DFT results

With rVV10, we obtain for A15 V₃Ge an energy of formation of -0.27 eV per atom. Measurements on V3Ge (Pm-3n) find a formation enthalpy of -141.2 kJ/mol (cubic, 298 K). With revPBE+D3, we obtain for geikielite (magnesium titanate) [R3̄] an energy of formation of -2.93 eV per atom. Experiment gives it a formation enthalpy of -1570 kJ/mol, or -3.26 eV/atom (298 K, Kubaschewski's thermochemical tables). Calculations on Bi₁₂TiO₂₀ [I23] with r²SCAN0 yield an energy of formation of -1.40 eV per atom. With HSE06, corrected for spin-orbit coupling, we obtain for NaOsO₃ [Pnma] an energy of formation of -1.26 eV per atom. Calculations on wurtz-kesterite Li₂ZnSnSe₄ with BEEF-vdW yield an energy of formation of -0.84 eV per atom. Calculations on monoclinic magnesium tungstate with HSEsol yield an energy of formation of -2.52 eV per atom. As measured, it has a formation enthalpy of -1518 kJ/mol. Calculations on Er-211 (Er211) with RPBE yield an energy of formation of -2.54 eV per atom. Calculations on PtHg₂ [P4/mmm] with B3LYP yield an energy of formation of -0.03 eV per atom. When PtHg2 (P4/mmm) is measured, the formation enthalpy is -5.5 kcal/mol. With r2SCAN, we obtain for zircon-type gadolinium vanadate an energy of formation of -3.26 eV per atom. With r2SCAN, we obtain for SrMn₂As₂ [P3̄m1] an energy of formation of -0.93 eV per atom. With r2SCAN, we obtain for B2 IrAl [Pm-3m] an energy of formation of -1.04 eV per atom. Experiment gives it a formation enthalpy of -185.5 kJ/mol, or -0.9613 eV/atom (powder, direct synthesis calorimetry). Calculations on α-lanthanum sulfide with B3LYP yield an energy of formation of -2.51 eV per atom. In the lab, La2S3 (Pnma) shows a formation enthalpy of -1287 kJ/mol (orthorhombic). With MACE-MPA-0 (a learned potential that was trained on PBE), at its own relaxed structure and not DFT's, we obtain for CsCl-type TlBr [Pm-3m] an energy of formation of -0.85 eV per atom. In the lab, it shows a formation enthalpy of -173.2 kJ/mol (298.15 K). With RPA, we obtain for Hf₂Au [I4/mmm] (geometry optimized with r2SCAN) an energy of formation of -0.43 eV per atom. Calculations on delta-niobium nitride with PBEsol yield an energy of formation of -1.18 eV per atom. Measurements on NbN (phase not stated) find a formation enthalpy of -237.7 kJ/mol, or -1.232 eV/atom (298 K). Calculations on vacancy-ordered double perovskite cesium tin(IV) iodide with HSEsol yield an energy of formation of -1.02 eV per atom.